DFT results

| crystal | symmetry | system | method | result | expt. |
|---|---|---|---|---|---|
| manganese metal | R-3m, no. 166 | (0001) plane strained biaxially by -1% | GGA-PBEsol | average volume per atom 10.2 A^3/atom | unstrained Mn (I-43m): volume = 12.20 Å³/atom (diffraction) |
| MoTi4 | R-3m, no. 166 | - | r²SCAN | theoretical density 5.726 g/cm3; mean nearest-neighbor separation 2.600 Å; a 4.577 Å; c lattice constant 13.78 Å; average distance from the Ti site to its first coordination shell 2.907 Å | - |
| Zn6SSe2Te3 | P3m1, no. 156 | - | GLLB-SC | calculated band gap Eg 1.02 eV | - |
| AlPd2Mg2 | Immm, no. 71 | +0.5% axial strain in the [001] direction | r²SCAN | average volume per atom 17.4 A^3/atom | - |